Calculated properties

silver niobium selenide Ag3NbSe4 [P-43m, cubic] / r2SCAN+rVV10 / cell volume per atom 28.8 A^3/atom
AuGa2 intermetallic [Fm-3m, cubic] / r²SCAN / cell volume per atom 18.9 A^3/atom [measured: volume 18.57 Å³/atom (diffraction)]
silver tin telluride AgSn3Te4 [Pm-3m, cubic] / r2SCAN+rVV10 / cell volume per atom 29.5 A^3/atom
YZrGa3 intermetallic [Cmcm, orthorhombic] / r²SCAN / cell volume per atom 20.1 A^3/atom
CuCr2O4 [I41/amd] / r2SCANh / cell volume per atom 10.0 A^3/atom [measured: volume 10.13 Å³/atom (295 K, diffraction)]
iodic acid [P212121, orthorhombic] / r²SCAN / cell volume per atom 12.6 A^3/atom [measured: volume 12.29 Å³/atom (diffraction)]
dysprosium iron silicide Dy3FeSi2 [Pnma, orthorhombic] / r²SCAN / cell volume per atom 21.9 A^3/atom
rubidium lithium sulfide RbLiS [P4/nmm, tetragonal] / r2SCAN+rVV10 / cell volume per atom 23.1 A^3/atom [measured: volume 23.67 Å³/atom (diffraction)]
filled skutterudite Fe4LaP12 / r²SCAN / cell volume per atom 14.0 A^3/atom [measured: volume 14.13 Å³/atom (diffraction)]
Cu2CaSr2TlO7 [P4/mmm, tetragonal] / r²SCAN / cell volume per atom 13.0 A^3/atom
strontium copper arsenide SrCu6As4 [I4/mmm, tetragonal] / r²SCAN / cell volume per atom 16.7 A^3/atom
rock-salt silver fluoride / HSE06 / cell volume per atom 15.6 A^3/atom [measured: volume 14.89 Å³/atom (diffraction)]
gadolinium iron antimonide GdFeSb3 [Pbcm, orthorhombic] / r²SCAN / cell volume per atom 24.1 A^3/atom [measured: volume 23.07 Å³/atom (298 K, diffraction)]
titanium silicide Ti2Si [I4/mcm, tetragonal] / r²SCAN / cell volume per atom 15.4 A^3/atom
lithium rhodate(IV) [C2/m, monoclinic] / r²SCAN / cell volume per atom 8.8 A^3/atom
niobium vanadium carbide Nb2VC2 [R-3m, rhombohedral] / r²SCAN / cell volume per atom 12.0 A^3/atom
barium scandium oxide BaScO3 [Pm-3m, cubic] / r²SCAN / cell volume per atom 14.6 A^3/atom
Na7O2Cl3 [I4/mmm, tetragonal] / r²SCAN / cell volume per atom 18.9 A^3/atom
Ti6PtGa [Pm-3] / r²SCAN / cell volume per atom 16.0 A^3/atom
YCuPb [P63mc] / r²SCAN / cell volume per atom 22.4 A^3/atom
FeCu8Y3Sr6O22 [P2/m, monoclinic] / r2SCAN+U / cell volume per atom 12.3 A^3/atom
Mg2Pd5 intermetallic [C2/m, monoclinic] / r²SCAN / cell volume per atom 15.4 A^3/atom
iron aluminum germanide Fe3Al2Ge4 [Cmcm, orthorhombic] / PBEsol / cell volume per atom 13.3 A^3/atom
Cu2CdSiTeS3 [Pmn21] / r²SCAN / cell volume per atom 21.2 A^3/atom
MnTi2O5 [Cmcm] / HSE06 / cell volume per atom 11.7 A^3/atom
hafnium copper phosphide HfCu2P2 [P-3m1, trigonal] / r²SCAN / cell volume per atom 15.2 A^3/atom
aluminum zirconium nitride AlZrN2 [P4/mmm, tetragonal] / r²SCAN / cell volume per atom 10.7 A^3/atom
GeSi7 [R3m, rhombohedral] / r²SCAN / cell volume per atom 20.4 A^3/atom
Cu2B2TeSe3 [C2, monoclinic] / HSE06 / cell volume per atom 18.1 A^3/atom
lithium magnesium aluminum hydride LiMgAlH6 [P321, trigonal] / r2SCANh / cell volume per atom 8.8 A^3/atom
strontium ruthenium oxide Sr2Ru3O8 [C2/m, monoclinic] / PBE0 / cell volume per atom 13.7 A^3/atom
Mn2Fe3CrP6O24 [P1, triclinic] / HSE06 / cell volume per atom 11.8 A^3/atom